When Sc2TaNbO8 [P2] (+2.4% uniaxial strain along [100]) is calculated with TPSS (remark: doubtful), the hole effective mass (harmonic mean over directions) is 2.485 mₑ.
We ran revTPSS on β-Sn [#141] (remark: doubtful: it includes the strain energy of another functional's geometry) and found that its relative energy vs. the P63/mmc polymorph is -100.3 meV per atom.
When γ-BrCu is calculated with GFN1-xTB (tight binding) (remark: without LO-TO splitting), the highest Γ-point phonon frequency is 169 cm-1. Experiment gives BrCu (F-43m) a highest zone-centre phonon of 135 cm⁻¹ (77 K, inelastic neutron scattering).
We ran PBE+U on Zn2SeTe [P3m1] and found that its mean atomic volume is 26.2 Å3/atom.
We ran hybrid DFT (HSE06) on B2InN2P [#156] and found that its calculated E_gap is 1.26 eV.
We ran DFT-PBE on hydrophilite (CaCl2) (+2.4% biaxial strain in the (010) plane) and found that its static ε_r is 7.3. In experiments on unstrained CaCl2 (deformed rutile, Pnnm), the static permittivity is 10.5.
We ran DFT-PBE on Ru2Si2Y [#139] and found that its density of states within about 0.2 eV of the Fermi energy is 0.511 states/eV per atom.
We ran DFT-PBE on O4SnZn3 [#156] and found that its mean atomic volume is 13.7 Å3/atom.
When AuCoSi4 [#166] (+1.6% biaxial strain in the (10-10) plane) is calculated with vdW-DF, the calculated E_gap is 0.00 eV.
When HfSi2N4 [R3m] is calculated with DFT-PBEsol, the mass per unit volume is 6.813 g/cm^3, the mean nearest-neighbour distance is 1.864 Å, the unit cell dimension a is 5.737 Å and the avg. 1NN shell distance (Hf site) is 2.080 Å.
We ran revPBE+D3(BJ) on BiClCuP [#31] (remark: doubtful: it includes the strain energy of another functional's geometry) and found that its ΔH_f is -0.17 eV/atom.
We ran DFT (r2SCAN) on CN4Zr5 [#12] (-0.8% biaxial strain in the (100) plane) and found that its density of states within about 0.2 eV of the Fermi energy is 0.290 states/eV per atom, its strain energy is 2.687 meV per atom and its average in-plane stress (tensile positive) is -4.196 GPa.
When GeNa2S3 [#36] is calculated with DFT (r2SCAN), the hole effective mass (harmonic mean over directions) is 1.362 mₑ.
When Pb2HfTiO6 [P4mm] (+3% biaxial strain in the (001) plane) is calculated with DFT (LDA), the relative change in the (001) interplanar spacing is -2.463 %.
When In2Al2AsSb3 [R3m] is calculated with DFT (r2SCAN), the density of states within about 0.2 eV of the Fermi energy is 0.017 states/eV per atom.
When GeBiSbTe4 [C2/m] is calculated with DFT (r2SCAN), the mean atomic volume is 30.8 Å3/atom.
We ran DFT-PBE on NaSe2Yb [#166] (-2% uniaxial strain along [1-100]) and found that its lowest optical-branch frequency at the BZ center (negative for an imaginary mode) is 102.2 cm-1.
When Sr2SCl2 [Ibam] is calculated with DFT (LDA) (remark: doubtful: it relaxed to a cell whose proportions differ from the given one's by over 8%), the ΔH_f is -2.59 eV/atom.
When CrHfCN [P4/mmm] is calculated with DFT (LDA), the density of states within about 0.2 eV of the Fermi energy is 0.667 states/eV per atom, the mean carrier speed at the Fermi energy is 3.091 10⁵ m/s, the spin polarization near the Fermi level is 44.54 % and the maximum local spin moment is 1.767 Bohr magnetons.
We ran DFT (LDA) on Ge2Pd6Si [#143] (+0.8% biaxial strain in the (0001) plane) and found that its density of states within about 0.2 eV of the Fermi energy is 0.224 states/eV per atom.
When CdMg4O6Zn [#6] (+0.5% biaxial strain in the (001) plane) is calculated with mBJ, the hole effective mass (harmonic mean over directions) is 1.808 mₑ.
When defect chalcopyrite In2Se4Zn is calculated with DFT-PBE, the Hill shear modulus is 16.82 GPa, the E_VRH is 42.21 GPa, the elastic modulus C11 is 41.61 GPa, the elastic modulus C12 is 23.21 GPa and the elastic modulus C13 is 21.15 GPa.
When Ge4Si3Sn [#156] is calculated with PET-OMat-S (machine-learned potential), the mean atomic volume is 23.8 Å3/atom.
When Na2TaNbO6 [Pmm2] (at 6 GPa) is calculated with DFT (r2SCAN) (remark: doubtful), the hole effective mass (harmonic mean over directions) is 1.557 mₑ.